Computed values

At the DFT-PBEsol level, Li4WO4 (No. 87) shows a mean atomic volume of 10 Å^3/atom. According to PET-MAD-S 1.6 (machine-learned potential), In2GaNAs2 (No. 156) has a mean atomic volume of 22 Å^3/atom. According to SevenNet-l3i5 (machine-learned potential), Sr2TiPbO6 (No. 123) (at 6 GPa) has a mean atomic volume of 13 Å^3/atom. At the DFT-r2SCAN level, Hf4Nb2CN5 (No. 164) shows a mean atomic volume of 11 Å^3/atom. At the WC level, Cd2Zn3S4Se (No. 160) shows a mean atomic volume of 22 Å^3/atom. At the vdW-DF level, graphite (C) (No. 194) (+2% biaxial strain in the (0001) plane) shows a mean atomic volume of 10 Å^3/atom. When unstrained C (P63/mmc) is measured, the volume is 8.82 Å³/atom (diffraction). At the DFT-PBEsol level, LiBiZr2O6 (No. 25) shows a mean atomic volume of 14 Å^3/atom. At the PET-OMat-S (machine-learned potential) level, MgHgZn2S4 (No. 156) (-1.2% biaxial strain in the (0001) plane) shows a mean atomic volume of 22 Å^3/atom. At the DFT (LDA) level, NbWSe3Te (No. 156) shows a mean atomic volume of 21 Å^3/atom. At the PET-OMat-S (machine-learned potential) level, HfTa3Si4 (No. 6) shows a mean atomic volume of 16 Å^3/atom. According to rVV10, Sc3B4N7 (Cm) (at 2 GPa) has a mean atomic volume of 12 Å^3/atom. According to GFN1-xTB (tight binding), InGaAl2P4 (No. 6) (+1.5% uniaxial strain along [010]) has a mean atomic volume of 23 Å^3/atom.